crystal & symmetry & case & experiment & theory & remark & cell volume per atom [Å³ per atom] \\
\hline
CdMgO$_3$Zn & Cm & at 12 GPa & - & MACE-MPA-0 (machine-learned potential) & - & 12.5 \\
FH$_2$Y & P4/mmm & - & - & PET-MAD-S 1.6 (machine-learned potential) & - & 19.6 \\
AsCu$_2$Mn$_2$Sb & P4mm & +1.2% uniaxial deformation along [001] & - & MACE-MPA-0 (machine-learned potential) & not the ground state & 16.1 \\
CoLi$_7$Mn$_4$O$_{12}$ & C2 & +2% (001) biaxial strain & - & DFT-PBEsol & not the ground state & 8.6 \\
Ba$_2$O$_6$TiZr & P4mm & -2% (110) biaxial strain & - & DFT-PBEsol & - & 13.3 \\
SnSi3 & Fmm2 & -1.5% biaxial strain in the (010) plane & - & DFT-PBE & - & 24.8 \\
ZrTi3Si2Ge2 & Pm & -1.6% biaxial strain in the (010) plane & - & DFT (r2SCAN) & - & 15.8 \\
InO$_3$Sc & P6$_3$/mmc & -3% (10$\bar{1}$0) biaxial strain & - & DFT-PBEsol & - & 12.4 \\
NTa & P6$_3$/mmc & - & volume 9.89 Å³/atom (diffraction) & SevenNet-l3i5 (machine-learned potential) & - & 10.9 \\
Co$_2$NiPtSi$_4$ & Pm & - & - & SevenNet-0 (machine-learned potential) & - & 12.7 \\
BaPbH6 & R-3m & at 12 GPa & - & DFT-PBE & - & 11.0 \\
O$_8$TiZr$_3$ & I$\bar{4}$2m & - & - & rigid-ion Morse (force field) & - & 11.2 \\